- K2PdHg2Cl8 in C2/m: SevenNet-l3i5 (machine-learned potential) mean atomic volume 30.1 Å3/atom
- Hf6C in P-31m: PBEsol mean atomic volume 19.6 Å3/atom
- Cu5HF4 in R-3m: PET-MAD-S 1.6 (machine-learned potential) mean atomic volume 9.9 Å3/atom
- Pt5SnP in P4/mmm: MACE-MPA-0 (machine-learned potential) mean atomic volume 16.2 Å3/atom
- BaPbTi2O6 in Amm2: r2SCAN mean atomic volume 12.8 Å3/atom
- CrPt6Cu in Fm-3m: PBEsol mean atomic volume 14.2 Å3/atom
- MgPb3Sn2S6 in P3m1: PBEsol mean atomic volume 23.7 Å3/atom
- CaCu2O3 in Pmmn, under uniaxial strain of +3% in the [100] direction: SG4 mean atomic volume 12.2 Å3/atom
- Ti2CuAl2 in I4mm, +2% biaxial strain in the (001) plane: r2SCAN mean atomic volume 15.3 Å3/atom
- WSSe in P3m1, ε_biax = -0.75% in the (0001) plane: PET-OMat-S+D3(BJ) (machine-learned potential) mean atomic volume 18.5 Å3/atom
- cubic dimagnesium silicide: r2SCAN mean atomic volume 21.1 Å3/atom [measured: volume = 21.22 Å³/atom (diffraction)]
- HgSiS in P3m1: rev-vdW-DF2 mean atomic volume 23.5 Å3/atom
- LuClAt2 in R3m: HSE06+D3 mean atomic volume 36.0 Å3/atom
- Li4NiPtSe4 in Cm: PBEsol mean atomic volume 17.6 Å3/atom
- PtPdHgIn in Pmmm, at 4 GPa: r2SCAN mean atomic volume 17.2 Å3/atom
- MnPS3 (manganese thiophosphate) in C2/m: r2SCAN+rVV10 mean atomic volume 20.3 Å3/atom